With PET-MAD-S 1.6 (machine-learned potential), we obtain for hexagonal sodium gold selenide (NaAuSe) (P6<sub>3</sub>/mmc, no. 194) (remark: doubtful: the cell is unstable against strain in DFT) a compression modulus of 41 GPa.
Calculations on chalcopyrite ZnGeP<sub>2</sub> (I-42d, no. 122) ((001) in-plane biaxial strain of -3%, no out-of-plane cell relaxation) with r2SCAN meta-GGA yield an effective mass of electrons of 0.33 m_e.
With r2SCAN+D3(BJ), we obtain for hexagonal ZnAl<sub>2</sub>GeO<sub>6</sub> (P-6m2, no. 187) (4.5 GPa) a DOS within ~0.2 eV of E<sub>F</sub> of 0.074 states/eV per atom.
With DFT (PBEsol), we obtain for wurtzite GaN (P6<sub>3</sub>mc, no. 186) ((0001) biaxial strain, ε = +3%) an effective mass of electrons of 0.13 m_e. Experiment gives unstrained GaN (P63mc) an electron mass of 0.2 m_e.
With r2SCAN meta-GGA, we obtain for LaTaO4 (P2/c) (-0.5% uniaxial strain along [001]) a hole effective mass (harmonic mean over directions) of 1.863 m_e, an energy relative to the unstrained structure of 0.204 meV/atom and a uniaxial normal stress (compression negative) of -0.933 GPa.
Calculations on monoclinic ordered Ga<sub>1.5</sub>Al<sub>0.5</sub>O<sub>3</sub> (Cm, no. 8) (+3.6% [100] uniaxial strain) with HSE06@PBE yield a theoretical minimum direct energy gap of 4.369 eV. Experimentally, Ga1.5Al0.5O3 (alloy, monoclinic beta, C2/m) has a band gap of 5.15 eV (film, XPS energy loss onset).
Calculations on monoclinic ordered Hf<sub>0.5</sub>Ti<sub>0.5</sub>O<sub>2</sub> (Pc, no. 7) (+1.2% [010] uniaxial strain) with MACE-MPA-0 (machine-learned potential) yield an average volume per atom of 11.1 Å3/atom.
With DFT (PBEsol), we obtain for orthorhombic titanium niobium silicide (TiNbSi<sub>4</sub>) (Amm2, no. 38) a theoretical VBM–CBM gap of 0.00 eV.